Computed values

Compound; Space group; Case; Method; Remark; Theoretical E_gap [eV]; observed
Ru2GeSi; P21; +1.5% biaxial strain in the (001) plane; HSE06@PBE; doubtful: the step to a band edge, which was taken from another method's bands, may not hold here; 0.15; unstrained RuSi0.5Ge0.5 (alloy, P213): band gap = 0.2 eV (electrical transport)
Li4Cd2SnGeS8; Pm; -; PBE0@PBE; -; 3.89; -
ordered ZnS0.5Se0.5; P-4m2, #115; (001) biaxial strain, ε = +0.75%; HSE06@PBE; -; 2.67; -
Cd4ZnHgTe6; Pm; +1.5% uniaxial strain along [010]; HSE06@PBE; -; 1.08; -
TlGeI3; R3m; +0.8% uniaxial strain along [0001]; HSE06@PBE; -; 1.36; -
GeO2Ta2; -; 2D form; optB88-vdW; -; 0.00; -
Ag4NaSb2; R-3m, #166; -; DFT (PBE); -; 0.00; -
ordered Ge0.75Si0.25O2; Pmmm, #47; -; PW91; -; 2.12; -